First-principles data

| Compound | Space group | Case | Theory | Remark | Calculated band gap [eV] | measured |
|---|---|---|---|---|---|---|
| tetragonal Rh3Ru4 | I4/mmm | - | DFT-PBEsol | - | 0.00 | - |
| orthorhombic MoNb3Hf2N6 | Amm2 | -3% biaxial strain parallel to (001) | DFT-PBEsol | - | 0.00 | - |
| cubic Zn3PdBa | Pm-3m | under 4 GPa | DFT-HSE06 | - | 0.00 | - |
| monoclinic Sn3Ge2 | Cm | +3.6% [100]/[010] shear strain | DFT-HSE06 | - | 0.00 | - |
| tetragonal InNiLa2Mg | P4/mmm | - | DFT-HSE06 | - | 0.00 | - |
| orthorhombic HfPbO3 | Ima2 | +3% [001]/[010] shear strain | PBE0 | - | 3.86 | unstrained HfPbO3 (perovskite, Pbam): band gap = 3.4 eV (optical measurement) |
| orthorhombic Zr7Hf | Immm | - | SCAN+rVV10 | - | 0.00 | - |
| triclinic GaInB2As4 | P1 | - | DFT-HSE06 | - | 0.92 | - |
| RhSn2 | I4/mcm | -2% biaxial strain in the (110) plane | BLYP | - | 0.00 | unstrained RhSn2 (C16, I4/mcm): band gap = 0 eV (a metal, no gap) |
| Y3As2Bi | P-3m1 | P-3m1 order with 17% unlike pairs | DFT (LDA) | - | 0.00 | - |
| monoclinic NbTa5S8 | Pm | under 4.5 GPa | mBEEF | - | 0.00 | - |
| monoclinic Sn7Fe7F34 | C2/m | - | PBEsol0 | not the ground state | 2.09 | - |